Formula	Space group	System	experiment	Theory	Remark	Calculated energy band gap [eV]
BiTeCl	P63mc	on the r2SCAN+rVV10 structure	band gap = 0.7 eV (polar hexagonal layered, optical spectroscopy)	G₀W₀@r2SCAN	-	2.09
Heusler Ru2TiSn	-	-	-	B3LYP	-	0.96
α-strontium metatantalate	-	structure from r2SCAN relaxation	band gap = 4.4 eV (orthorhombic)	G₀W₀@r2SCAN, plus r2SCAN's shift by spin-orbit coupling	-	5.27
chalcopyrite AIS	I-42d, #122	-	band gap = 1.91 eV (chalcopyrite, 300 K, direct, unpolarised light, photoconductivity)	r2SCAN0	-	2.48
Ba2EuSbO6	Fm-3m	-	-	HSE06+D3	-	3.72
olivine-type Mg2GeSe4	-	-	band gap = 2.02 eV (orthorhombic, single crystal)	r²SCAN	-	1.83
Tl2Hg3Te4	C2/c, #15	-	optical gap = 0.9 eV (at an unstated temperature)	r2SCAN, corrected for spin-orbit coupling	-	1.00
ZrS3	P21/m	-	optical gap = 2.2 eV (ZrSe3 type, optical absorption)	HSEsol	-	1.84
gallium(III) arsenide	-	-	band gap = 1.42 eV (zincblende, 300 K, spectroscopic ellipsometry)	B3LYP	-	1.00
strontium peroxide	I4/mmm, #139	-	-	r2SCAN0	-	5.63
potassium fluoride	Fm-3m, #225	-	band gap = 10.9 eV	vdW-DF2	-	5.80
BaTe4O9	C2/c	-	-	r2SCANh	-	4.29
rhombohedral bismuth(III) telluride	-	-	band gap = 0.15 eV (tellurobismuthite)	HSE	-	1.14
tetradymite-type Sb2Te2Se	-	-	band gap = 0.34 eV (296 K, optical transmission)	rev-vdW-DF2	-	0.00
MnWO4	P2/c	-	-	HSE06, corrected for spin-orbit coupling	-	3.51
columbite-type calcium metaniobate	-	structure from r2SCAN relaxation	-	r2SCAN0	-	6.43
neodymium orthophosphate	P2_1/c, #14	-	-	r2SCANh	4f levels left out	7.29
trirutile zinc tantalate	-	-	ZnTa2O6 (Pbcn): band gap = 4.36 eV	HSE06+D3	-	4.59
InPS4	I-4, #82	structure from r2SCAN relaxation	band gap = 3.44 eV	an optimally tuned hybrid with spin-orbit coupling	-	4.09
sodium trihydrogen selenite	P2_1/c, #14	structure from r2SCAN relaxation	optical gap = 4.9 eV (single crystal, 298 K, approximate value, optical absorption edge)	CAM-B3LYP	-	8.97
antifluorite potassium monoxide	-	-	-	HSEsol	-	3.22
matlockite-type lanthanum oxychloride	-	-	-	rVV10	-	3.90
lithium iodide	Fm-3m, #225	-	band gap = 6.1 eV (rock salt, mostly low-temperature values)	r2SCAN0	-	6.42
copper diphosphide	P2_1/c, #14	-	band gap = 1.51 eV (optical absorption edge at room temperature)	SCAN	-	1.06